When Cs$_{2}$PoTeO$_{6}$ (Fm$\bar{3}$m) is calculated with r²SCAN, the volume is 15.4 Å³ per atom.
When NaSi3BO8 (P-1) is calculated with r²SCAN+rVV10, the volume is 11.2 Å³ per atom. When it is measured, the volume is 11.33 Å³/atom (diffraction).